DFT results

Q: What does derived from the RPA on formation and cohesion (on r2SCAN's orbitals) give for hexagonal Sc3AlC2 (space group P63/mmc)?
A: The negative of the RPA specific enthalpy of formation is 1.460 kJ/g.

Q: What does r²SCAN give for hexagonal ScFe3B2(11-20) surface (space group P6/mmm)?
A: The surface energy is 2.51 J/m^2.

Measurements on ZrGeTe4 (Cmc21) find a volume of 29.04 Å³/atom (150 K, diffraction).
Task: estimate the r2SCAN+rVV10 result for orthorhombic ZrGeTe4 (space group Cmc21).
Answer: average volume per atom 30.1 A^3/atom

Task: estimate the r²SCAN result for monoclinic Ni2Nb8O15(10-1) surface (space group C2/c).
Answer: surface energy 1.15 J/m^2

Q: What does HSE06 give for tetragonal Cu2AlBS4 (space group I-4)?
A: The calculated band gap E_g is 2.98 eV.

Task: estimate the r2SCAN+rVV10 result for tetragonal zinc aluminum telluride (space group I-4).
Answer: net magnetic moment μ 0.00 μB per atom

Q: What does r2SCAN+rVV10 give for orthorhombic Ca2CdAs2(010) surface (space group Cmc21)?
A: The surface energy is 0.96 J/m^2.

Q: What does r2SCAN+U give for CuTi2O5 (space group C2/c)?
A: The density is 4.68 g/cm³ and the energy relative to competing phases is 57 meV atom⁻¹.

Q: What does DFT (HSE06) give for orthorhombic chromium(II) orthosilicate (space group Fddd)?
A: The HSE06 starting-point band gap for G0W0 is 3.95 eV.

Task: estimate the r²SCAN result for cubic SrThIr4 (space group F-43m).
Answer: K_0 193 GPa

Q: What does r2SCAN+U give for monoclinic ZnFeSi2O6 (space group C2/c)?
A: The shear modulus is 54 GPa and the elastic modulus is 136 GPa.

Q: What does r²SCAN give for tetragonal SrPd2P2 (space group P4/mmm)?
A: The net magnetic moment μ is 0.00 μB per atom.

Task: estimate the r²SCAN result for tetragonal CeNiGa6 (space group P4/mmm).
Answer: formation energy per atom -0.49 eV per atom

Task: estimate the r²SCAN result for orthorhombic TiGaGe (space group Cmcm).
Answer: net magnetic moment μ 0.00 μB per atom

Task: estimate the r²SCAN result for triclinic Ge5Si11(101) surface (space group P1) (remark: may be polar).
Answer: surface energy 1.49 J/m^2

Task: estimate the r²SCAN result for tetragonal Hg2SnSiP4 (space group I-4).
Answer: K_0 74 GPa